Simulation summary

tin tungsten oxide SnWO$_{4}$ in I4$_{1}$/a / HSE / cell volume per atom 14.6 Å^3/atom [observed: SnWO4 (Pnna): volume 13.65 Å³/atom (diffraction)]
potassium copper oxide KCuO in I4/mmm / HSE / cell volume per atom 20.1 Å^3/atom [observed: volume 19.82 Å³/atom (diffraction)]
Be$_{2}$BrF$_{3}$ in P2$_{1}$ / r²SCAN / cell volume per atom 14.5 Å^3/atom
BaInBi in P3m1 / r²SCAN / cell volume per atom 38.1 Å^3/atom
zinc tin oxide ZnSnO$_{3}$ in R3m / HSE / cell volume per atom 13.5 Å^3/atom
barium nickel telluride BaNiTe$_{2}$ in P4/nmm / r²SCAN+rVV10 / cell volume per atom 28.9 Å^3/atom
CsBrClF in Cm / r²SCAN+rVV10 / cell volume per atom 30.4 Å^3/atom
cobalt beryllium boride Co$_{8}$Be$_{3}$B$_{6}$ in Cmmm, ISPIN = 1 / r²SCAN / cell volume per atom 8.0 Å^3/atom
Ga$_{2}$AlSe$_{3}$Br$_{2}$ in P-3m1 / r²SCAN+D4 / cell volume per atom 27.0 Å^3/atom
lutetium cobalt boride LuCo$_{4}$B$_{4}$ in P4$_{2}$/nmc / r²SCAN / cell volume per atom 9.4 Å^3/atom
strontium lead antimonide SrPbSb$_{2}$ in P4/mmm / GGA-PBEsol / cell volume per atom 28.9 Å^3/atom
WTeSe in Pnma / r²SCAN / cell volume per atom 24.9 Å^3/atom
GaAlN2 in P3m1 / r²SCAN / cell volume per atom 10.9 Å^3/atom
CaYNiH5 in Ama2 / r²SCAN / cell volume per atom 10.2 Å^3/atom
Cs$_{2}$Si$_{2}$Te$_{5}$ in C2/c / r²SCAN+rVV10 / cell volume per atom 41.1 Å^3/atom
W$_{2}$MoPt intermetallic in P2$_{1}$/m / r²SCAN / cell volume per atom 15.6 Å^3/atom
AgAl$_{2}$ intermetallic in Cmcm / r²SCAN / cell volume per atom 16.6 Å^3/atom
titanium carbide Ti$_{3}$C$_{2}$ in Immm / GGA-PBEsol / cell volume per atom 11.8 Å^3/atom
Sr2AgPI2 in P63/mmc / r²SCAN+rVV10 / cell volume per atom 32.9 Å^3/atom
vanadium zinc boride VZnB in Cmcm / r²SCAN / cell volume per atom 10.8 Å^3/atom
CaCu$_{4}$Al intermetallic in Cmmm / r²SCAN / cell volume per atom 15.4 Å^3/atom
NbSCl in R3m / PBE+D3 / cell volume per atom 18.8 Å^3/atom
HfZrH2 in Pmmm / r²SCAN / cell volume per atom 12.7 Å^3/atom
TaFe$_{2}$ intermetallic in Fd-3m / r²SCAN / cell volume per atom 13.4 Å^3/atom
RhBe$_{3}$ intermetallic in I4/mmm / r²SCAN / cell volume per atom 9.5 Å^3/atom
KGe$_{5}$As$_{5}$P$_{2}$ in Pmc2$_{1}$ / r²SCAN+rVV10 / cell volume per atom 27.9 Å^3/atom
PdZr$_{2}$Se$_{2}$S$_{4}$ in R-3m / r²SCAN+rVV10 / cell volume per atom 22.7 Å^3/atom
Mg$_{2}$Hg$_{2}$In intermetallic in I4mm, ISPIN = 1 / r²SCAN / cell volume per atom 22.0 Å^3/atom
lithium titanium oxide LiTiO$_{2}$ in I4$_{1}$/amd / r²SCAN / cell volume per atom 8.6 Å^3/atom
potassium copper phosphide KCu$_{4}$P$_{2}$ in R-3m / GGA-PBE / cell volume per atom 17.0 Å^3/atom
lithium cobalt aluminum oxide LiCo$_{2}$AlO$_{4}$ in Pmn2$_{1}$ / r²SCAN+U / cell volume per atom 11.0 Å^3/atom
lithium bismuth selenide LiBiSe$_{2}$ in R-3m / HSE / cell volume per atom 24.0 Å^3/atom